Crystal	Symmetry	Case	Method	Result	lab value
MnTe	R-3m	-	GGA-PBEsol	density 6.679 g/cm³; mean distance to the nearest neighbour 2.831 Å; lattice constant a 3.987 Å; lattice constant c 9.890 Å; mean distance from the Te site to its 6 nearest neighbours 2.831 Å	MnTe (hexagonal, P63/mmc): density = 6 g/cm³ (298 K)
Sr3ZrSn2O9	P4/mmm	-	r²SCAN	density 5.924 g/cm³; mean distance to the nearest neighbour 2.206 Å; lattice constant a 4.103 Å; lattice constant c 12.25 Å; mean distance from the Sn site to its 6 nearest neighbours 2.042 Å	-
FeSi-type RhSn	-	uniaxial strain ∥ [110]: +1%	r²SCAN	density 10.68 g/cm³; mean distance to the nearest neighbour 2.693 Å; shortest distance from Rh to its first shell of neighbours 2.689 Å; longest distance from Rh to its first shell of neighbours 3.203 Å; mean transverse strain -0.321 %	-
TaWNi6	P-6m2	-	GGA-PBEsol	density 12.69 g/cm³; mean distance to the nearest neighbour 2.500 Å; lattice constant a 5.046 Å; lattice constant c 4.254 Å; mean distance from the Ni site to its 12 nearest neighbours 2.549 Å	-
TiCrB3	Cmcm	-	GGA-PBEsol	density 5.136 g/cm³; mean distance to the nearest neighbour 1.935 Å; lattice constant a 3.097 Å; lattice constant b 18.53 Å; lattice constant c 2.981 Å; mean distance from the Cr site to its 12 nearest neighbours 2.310 Å	-
In4SbP3	P-43m	+1.6% (001) biaxial strain	DFT-LDA	density 5.136 g/cm³; mean distance to the nearest neighbour 2.587 Å; shortest distance from Sb to its first shell of neighbours 2.730 Å; longest distance from Sb to its first shell of neighbours 2.730 Å; strain normal to the (001) plane -1.850 %	-
SnOS	P4/nmm	-	GGA-PBEsol	density 5.910 g/cm³; mean distance to the nearest neighbour 2.383 Å; lattice constant a 3.533 Å; lattice constant c 7.506 Å; mean distance from the Sn site to its 4 nearest neighbours 2.168 Å	SnOS (phase not stated): density = 5.31 g/cm³ (experimental, not X-ray)
SiSn	Pmma	-	DFT-LDA	density 4.661 g/cm³; mean distance to the nearest neighbour 2.496 Å; lattice constant a 4.144 Å; lattice constant b 4.221 Å; lattice constant c 5.979 Å; mean distance from the Sn site to its 4 nearest neighbours 2.655 Å	-
HfSSe	P-3m1	ordering with P-3m1 symmetry, 12% of pairs unlike	r2SCAN+D3(BJ)	density 6.786 g/cm³; mean distance to the nearest neighbour 2.588 Å; lattice constant a 3.683 Å; lattice constant c 24.12 Å	-
HfSnTe4	P3m1	-	rev-vdW-DF2	density 7.034 g/cm³; mean distance to the nearest neighbour 2.928 Å; lattice constant a 4.027 Å; lattice constant c 13.57 Å; mean distance from the Hf site to its 6 nearest neighbours 2.902 Å	-
YGa2N3	Immm	-	GGA-PBEsol	density 6.681 g/cm³; mean distance to the nearest neighbour 2.124 Å; lattice constant a 3.115 Å; lattice constant b 4.662 Å; lattice constant c 9.254 Å; mean distance from the Ga site to its 6 nearest neighbours 2.200 Å	-
ZrPtSi	Pnma	-	GGA-PBEsol	density 10.84 g/cm³; mean distance to the nearest neighbour 2.564 Å; lattice constant a 6.578 Å; lattice constant b 3.888 Å; lattice constant c 7.536 Å; mean distance from the Zr site to its 15 nearest neighbours 3.040 Å	a = 6.597, b = 3.902, c = 7.54 Å (powder XRD, on the paper's own axes)
HgZnSe2	R3m	-	GGA-PBE	density 6.526 g/cm³; mean distance to the nearest neighbour 2.540 Å; lattice constant a 4.228 Å; lattice constant c 20.90 Å; mean distance from the Se site to its 4 nearest neighbours 2.601 Å	-
Ge2AsF	Pmn2_1	-	rev-vdW-DF2	density 4.815 g/cm³; mean distance to the nearest neighbour 2.329 Å; lattice constant a 3.683 Å; lattice constant b 9.246 Å; lattice constant c 4.845 Å; mean distance from the Ge site to its first shell of neighbours 2.368 Å	-
Sn4ZnO5	R-3m	-	GGA-PBEsol	density 7.118 g/cm³; mean distance to the nearest neighbour 2.413 Å; lattice constant a 3.352 Å; lattice constant c 44.61 Å; mean distance from the Sn site to its 6 nearest neighbours 2.502 Å	-
high-temperature tetragonal La2CuO4	-	-	GGA-PBE	density 7.002 g/cm³; mean distance to the nearest neighbour 2.138 Å; lattice constant a 3.814 Å; lattice constant c 13.21 Å; mean distance from the Cu site to its 4 nearest neighbours 1.907 Å	a = 3.79, c = 13.19 Å (K2NiF4 type, oxygen excess delta, non-superconducting); La2CuO4 (Cmce): density = 7.03 g/cm³ (single crystal, annealed in N2)